First-principles data

Calculations on olivine-type LiMnAsO4 with PBE (remark: not the ground state) yield a volume of 12.0 Å³ per atom.
With PBEsol, we obtain for CoNb3S6 (space group P6_322) a volume of 16.0 Å³ per atom.
Calculations on TiVC2 (space group R-3m) with PBE yield a volume of 9.5 Å³ per atom.
Calculations on SrCaSn2O6 (space group Fm-3m) with SevenNet-l3i5 (machine-learned potential) yield a volume of 13.7 Å³ per atom.
With PBEsol, we obtain for VMoN2 (space group P-3m1) a volume of 9.1 Å³ per atom.
Calculations on NiAl (space group P2_13) with PET-OMat-S (machine-learned potential) yield a volume of 12.3 Å³ per atom. Experimentally, NiAl (Pm-3m) has a volume of 11.96 Å³/atom (diffraction).
Calculations on tetragonal Pt2Si with PBEsol yield a volume of 15.3 Å³ per atom. In experiments on Pt2Si (I4/mmm), the volume is 15.49 Å³/atom (diffraction).
With MACE-MPA-0 (machine-learned potential), we obtain for eta-AuSn4 (space group Ccce) a volume of 26.2 Å³ per atom. Experiment gives AuSn4 (Aea2) a volume of 24.84 Å³/atom (diffraction).
Calculations on rock-salt PbSe (space group Fm-3m) with PBE yield a volume of 30.0 Å³ per atom. As measured, it has a volume of 28.67 Å³/atom (298 K, diffraction).
With PBEsol, we obtain for BaSi2 (space group P6/mmm) a volume of 24.2 Å³ per atom. Measurements on it find a volume of 26.87 Å³/atom (diffraction).
With LDA, we obtain for Ni8Al4BiSb3 (space group Cm) a volume of 14.2 Å³ per atom.
With BLYP, we obtain for double perovskite Ba2MgWO6 (space group Fm-3m) a volume of 14.3 Å³ per atom. As measured, it has a volume of 13.32 Å³/atom (diffraction).
With PET-MAD-S 1.6 (machine-learned potential), we obtain for In2Al4Ga2As5N3 (space group Pm) a volume of 18.7 Å³ per atom.
With PBE, we obtain for ilmenite ZnSnO3 a volume of 12.0 Å³ per atom.
Calculations on In2PBr (space group Pmn2_1) with PBEsol+D3(BJ) yield a volume of 25.4 Å³ per atom.
With PBEsol, we obtain for RbSn3 (space group P6_3/mmc) a volume of 33.4 Å³ per atom.
Calculations on gamma-MoC (space group P-6m2) with PBEsol yield a volume of 10.1 Å³ per atom.
With PBEsol, we obtain for In3AsP2 (space group Cc) a volume of 26.3 Å³ per atom.
With PBEsol, we obtain for KInS2 (space group R-3m) a volume of 23.5 Å³ per atom. Experiment gives KInS2 (C2/c) a volume of 27.91 Å³/atom (diffraction).
Calculations on Zn2SSe (space group C2) with Stillinger-Weber (force field) yield a volume of 21.5 Å³ per atom.
With PBEsol, we obtain for BaMg4Y (space group P-6m2) a volume of 28.5 Å³ per atom.
With Stillinger-Weber (force field), we obtain for Cd8Se3STe4 (space group P3m1) a volume of 30.3 Å³ per atom.
Calculations on TiRu3O8 (space group Immm) with SevenNet-0 (machine-learned potential) yield a volume of 10.8 Å³ per atom.
Calculations on GeSiN2O (space group Cm) with PBE yield a volume of 13.2 Å³ per atom.
Calculations on NbWS4 (space group Cm) with PBE+D3(BJ) yield a volume of 17.8 Å³ per atom.
With PBEsol, we obtain for NiIn4 (space group Ccce) a volume of 21.9 Å³ per atom.
With PET-OMat-S (machine-learned potential), we obtain for FeCoP (space group Pnma) a volume of 10.9 Å³ per atom.
Calculations on Au2CoSn (space group P4mm) with PBEsol yield a volume of 16.5 Å³ per atom.
Calculations on Ni2Pd2Pt2Si3 (space group Amm2) with r²SCAN yield a volume of 13.5 Å³ per atom.
With r²SCAN, we obtain for HfSiSe (space group P4/nmm) a volume of 18.0 Å³ per atom. When it is measured, the volume is 18.27 Å³/atom (diffraction).
With PBEsol, we obtain for ScAl3N4 (space group Pm-3m) a volume of 9.2 Å³ per atom.
With PBEsol, we obtain for Cs2Ag4Cl4IBr (space group Pm) a volume of 31.0 Å³ per atom.